Simulation summary

Hf3 O8 Zr1 in P-43m / r²SCAN / electron effective mass 1.04 electron masses
rock-salt NbN / PBE / density of states within about 0.2 eV of the Fermi level 0.497 states/eV per atom / mean Fermi velocity 8.186 10⁵ m/s
Hf1 O8 Zr3 in P-4m2, -2.4% strain applied along the [001] axis / MACE-MPA-0 (machine-learned potential) / volume 11.4 Å³ per atom
InY2AlN4 in P-4m2, +1% uniaxial strain along [100] / SevenNet-l3i5+D3(BJ) (machine-learned potential) / volume 14.9 Å³ per atom
Ag1 Cl2 Cu1 in P3m1, (0001) in-plane biaxial strain of -1.2% / PET-OMat-S (machine-learned potential) / lowest optical phonon at the zone centre (negative if imaginary) 21.89 cm⁻¹
In8 N5 P3 in P3m1, (0001) in-plane biaxial strain of -1.5% / PET-OMat-S+D3(BJ) (machine-learned potential) / volume 18.7 Å³ per atom
Ge1 Pt2 in P63/mmc, pressure: 1.5 GPa / optB86b-vdW / density of states within about 0.2 eV of the Fermi level 0.543 states/eV per atom
C in Fd-3m / PBE / shear modulus (Hill average) 518.4 GPa / Young's modulus (Hill average) 1113 GPa / elastic constant C11 1052 GPa / elastic constant C12 125.6 GPa / elastic constant C44 558.7 GPa; vs expt.: shear modulus 535 GPa (diamond), Young's modulus 1140 GPa (diamond, indenter), C11 1076 GPa (diamond, 300 K), C12 124 GPa (diamond, single crystal, 298 K, adiabatic), C44 576 GPa (diamond, 300 K)
Cu2Co3Ni3 in P-4m2 / PBE / density of states within about 0.2 eV of the Fermi level 1.278 states/eV per atom / spin polarisation near the Fermi level -74.83 % / largest spin moment on one atom 1.752 μB
Ga1 In1 N2 in P3m1, +1.5% strain applied along the [1-100] axis / PBEsol / energy relative to the unstrained cell 1.741 meV/atom / uniaxial stress, positive in tension 2.899 GPa
Ba1 P2 Pd2 in I4/mmm, initially I4/mmm / rev-vdW-DF2 / calculated band gap 0.00 eV
GaSe in P63/mmc / LDA / density of states at the Fermi level 0.381 states/eV per atom / mean Fermi velocity 6.985 10⁵ m/s
Co3 O4 in Fd-3m / PBEsol+U / largest spin moment on one atom 2.985 μB; vs expt.: ordered moment 3.4 μB (spinel, for Co, neutron diffraction)
Pb3 S2 Se1 in P-3m1, (0001) in-plane biaxial strain of +0.8% / LDA / lattice constant a 4.217 Å / lattice constant c 10.15 Å / density 8.119 g/cm³ / mean distance to the nearest neighbour 2.952 Å / shortest distance from S to its first shell of neighbours 2.939 Å / longest distance from S to its first shell of neighbours 2.941 Å
Te2 V1, free-standing 2D crystal / LDA / largest spin moment on one atom 0.220 μB
Z-phase NbCrN, (001) in-plane biaxial strain of -1.2% / PBE / volume 11.0 Å³ per atom; vs expt.: unstrained NbCrN (P4/nmm): volume 11.36 Å³/atom (diffraction)